{"compound": "ordered Hf0.75Zr0.25O2", "space_group": "Amm2", "system": "-2.4% axial strain along [010] at fixed cross-section", "method": "GGA-PBE", "theoretical VBM–CBM gap [eV]": 4.4}
{"compound": "w-BN", "method": "PBE0@PBE", "theoretical lowest direct bandgap [eV]": 10.66, "measured": "BN (hexagonal (layered), P63/mmc): smallest direct gap 6.42 eV (film, 300 K, photocurrent excitation spectroscopy)"}